Computed values

Formula, Symmetry, System, lab value, Functional, Remark, Result
Ga3Pt4Ba2Sb, C222, "La substituting for Ba (La_Ba), substituted fraction x = 1/6", -, r2SCAN+D3(BJ)-ATM, -, density of states within about 0.4 eV of the Fermi level 0.380 states/eV per atom
Ga3Zr2Mg3, Pmmm, "Li substituting for Mg (Li_Mg) (site 1 of 3), substituted fraction x = 1/12", -, HSE06, -, density of states within about 0.4 eV of the Fermi level 0.283 states/eV per atom
ZnNiPtHf, I-4m2, "neutral Ni-on-Pt antisite (Ni_Pt), 32-atom host supercell", -, PBEsol, -, density of states within about 0.4 eV of the Fermi level 0.509 states/eV per atom
CaSr2Ba3, Pm, -, -, PET-OMAD-S (machine-learned potential), -, volume 53.2 Å³ per atom
Fe3Al2Si3, P-1, "Pd substituting for Fe (8-fold site), 1 in 12", -, r2SCAN, -, substitution energy 0.48 eV
AgCu2TiS4, I-42m, -, -, HSE12s, -, density of states within about 0.4 eV of the Fermi level 0.556 states/eV per atom
TiZrLa2Si2, P-4m2, -, -, r2SCAN, -, density 5.467 g/cm³; mean distance to the nearest neighbour 2.901 Å; mean distance from Zr to its 8 nearest neighbours 2.881 Å; mean distance from Ti to its 8 nearest neighbours 2.881 Å
TaNiGe, P-62m, "neutral Ni-on-Ge antisite (next to 6 Ni and 3 Ta), 27-atom cell", -, PBEsol, -, density of states within about 0.4 eV of the Fermi level 0.635 states/eV per atom
wurtzite-stannite SnZnCu2S4, -, "Cd substituting for Zn (Cd_Zn), substituted fraction x = 1/4", -, HSE06, doubtful: it includes the strain energy of another functional's geometry, substitution energy 0.43 eV
PdTeI, P42/mmc, "S substituting for Te, 1 in 8", -, HSE06, "doubtful: the cells may differ in a second way, such as a distortion that only some of them made, so their differences needn't come from the stated change", density of states within about 0.4 eV of the Fermi level 0.151 states/eV per atom
D011 Al3Ni, -, "As substituting for Al (As_Al) (3-fold site), substituted fraction x = 1/24", -, r2SCAN, -, substitution energy 0.89 eV
3R-InAgO2, -, -, volume 14.63 Å³/atom (diffraction), MACE-MPA-0 (machine-learned potential), -, volume 15.6 Å³ per atom